DFT-HSE06 run on Tl5TeI3 (space group P1) finished: computed band gap = 1.9 eV
DFT-PBE run on CsIrPb4(0 0 1) surface (space group P4/nbm) finished: surface energy = 0.2 J/m2
r²SCAN+rVV10 run on CsPd2Sb2(1 0 3) surface (space group I4/mmm) (remark: perhaps lowered by a distortion) finished: surface energy = 0.4 J/m2
G0W0@r²SCAN run on MgSnI4 (space group P-3m1) finished: computed excess of the least direct gap over the band gap by G0W0, before the exciton = 0.02 eV
DFT-r2SCAN run on NaHf4P5 (space group P6_3/mmc) finished: formation energy = -1.2 eV/atom
r²SCAN+rVV10 run on EuMg2Sb2 (space group P-3m1) finished: density = 5.07 g/cm³, energy above competing phases = -117 meV/atom, cohesive energy = 3.23 eV/atom
r²SCAN+D4 run on ThNF (thorium nitride fluoride) (space group P4/nmm) finished: computed band gap = 2.9 eV [observed: ThNF (R-3m): band gap = 3.0 eV (approximate experimental value)]
r²SCAN+rVV10 run on Mo5B2Sb (space group I4/mcm) finished: magnetic moment = 0.0 μB/atom
r²SCAN+rVV10 run on Cd4P2Cl3 (space group Pa-3) finished: magnetic moment = 0.0 μB/atom
DFT-HSE06 run on cubic potassium hexachlorostannate (space group Fm-3m) finished: computed band gap = 3.7 eV
r²SCAN+rVV10, against HSE06's band edges run on CdBrCl (space group I4/m), interstitial H finished: interstitial hydrogen's donor level below the conduction-band bottom = 0.93 eV, defect's acceptor level, above the valence-band top = 3.16 eV, defect's deepest level, from the nearer band edge = 0.93 eV
DFT-r2SCAN run on Zr3Sn8O22 (space group C2/m) finished: density = 6.52 g/cm³, cohesive energy = 5.51 eV/atom